DFT results

Task: estimate the r2SCAN meta-GGA result for Ga2AsBi (space group #115).
Answer: volume per atom 27.1 Å3/atom

Task: estimate the MACE-MPA-0 (machine-learned potential) result for CDA (space group #11) (under uniaxial strain of +1% in the [100] direction).
Answer: strain energy 0.306 meV per atom and uniaxial stress (tension positive) 0.583 GPa

Q: What does SCAN give for a 2D form of GeBi2Te4 (+1% in-plane uniaxial strain perpendicular to the shortest lattice vector) (remark: doubtful)?
A: The ionization potential is 4.83 eV.

Q: What does SevenNet-l3i5 (machine-learned potential) give for Pd2NiPtGe4 (space group #6) ((100) biaxial strain, ε = +3%)?
A: The volume per atom is 16.3 Å3/atom.

Q: What does DFT (PBE) give for Cd4As2S (space group P3m1) (-1% biaxial strain in the (0001) plane)?
A: The D(E) averaged from about 0.2 eV below to about 0.2 eV above E_F is 0.086 states/eV per atom, the strain energy is 1.676 meV per atom and the average in-plane stress (tensile positive) is -0.913 GPa.

Q: What does DFT (PBEsol) give for BiScAl2O6 (space group #121) (at 4 GPa)?
A: The volume per atom is 9.9 Å3/atom.

Task: estimate the Stillinger-Weber (force field) result for Cd4Zn2SSe5 (space group #156) ((0001) biaxial strain, ε = -1.5%).
Answer: volume per atom 24.9 Å3/atom

Task: estimate the HSE06@PBE result for W3MoSe6Te2 (space group #156) ((0001) biaxial strain, ε = +0.75%).
Answer: calculated min. direct gap 1.667 eV

Task: estimate the SevenNet-l3i5 (machine-learned potential) result for Cu4AuAgSn4 (space group #6).
Answer: formation energy 0.01 eV/atom

Q: What does DFT (PBE) give for K2LiOs2O6 (space group R-3)?
A: The net magnetic moment μ is 0.09 μ_B/atom.

Task: estimate the PBE0@PBE result for Sr2TeSeO6 (space group Pm).
Answer: calculated VBM–CBM gap 4.59 eV

Q: What does PBEsol+SOC give for WSSe (space group #164) ((0001) biaxial strain, ε = +2.4%)?
A: The calculated min. direct gap is 1.211 eV.
In the lab, WSSe (alloy, P63/mmc) shows an optical gap of 1.77 eV (1 layer, micro-photoluminescence peak).

Task: estimate the r²SCAN+rVV10 result for defect chalcopyrite CdAl2Te4 (space group #82) ((001) biaxial strain, ε = +3%).
Answer: calculated min. direct gap 2.118 eV

Task: estimate the DFT (PBE) result for Cd3HgZn2S6 (space group #8) (under uniaxial strain of +1.2% in the [100] direction).
Answer: volume per atom 24.2 Å3/atom

Task: estimate the mBJ result for Pb2HfTiO6 (space group #38) (remark: doubtful).
Answer: average electron effective mass 1.40 m_0

Q: What does DFT (PBE) give for Pb2SbBr (space group #123)?
A: The density is 7.561 g cm⁻³, the mean distance to the closest neighbouring atom is 3.179 Å, the cell parameter a is 4.613 Å, the c-axis length is 6.359 Å and the average distance from the Br site to its 6 nearest neighbors is 3.234 Å.

Q: What does DFT (PBEsol) give for SnCO4 (space group #150)?
A: The average electron effective mass is 0.28 m_0.

Task: estimate the DFT (PBEsol) result for TiReFeIr (space group #99).
Answer: D(E) averaged from about 0.2 eV below to about 0.2 eV above E_F 0.714 states/eV per atom, mean Fermi velocity ⟨v_F⟩ 2.906 10⁵ m/s, degree of spin polarisation around E_F -25.58 % and maximum site-projected spin moment 1.581 μ_B

Task: estimate the mBJ result for SnGeSi2O8 (space group #71) (at 9 GPa).
Answer: hole effective mass m_h* harmonically averaged over directions 1.484 m_0

Q: What does DFT (PBEsol) give for SnGe3 (space group P-4m2) (+1% uniaxial strain along [110])?
A: The volume per atom is 25.7 Å3/atom.

Q: What does DFT-LDA give for lithium scandate (space group #194) (remark: without LO-TO splitting)?
A: The ω_max(Γ) is 955 cm⁻¹.

Task: estimate the DFT (PBEsol) result for Li4H4SeSO10 (space group P1) (+1% uniaxial strain along [100], other dimensions held).
Answer: average electron effective mass 1.11 m_0

Q: What does r2SCAN meta-GGA give for Al2B2N3Sb (space group P3m1) (at 5 GPa)?
A: The calculated VBM–CBM gap is 0.00 eV.

Q: What does DFT (PBEsol) give for BaMnPAs (space group I4/mmm) (at 0.5 GPa)?
A: The volume per atom is 22.0 Å3/atom.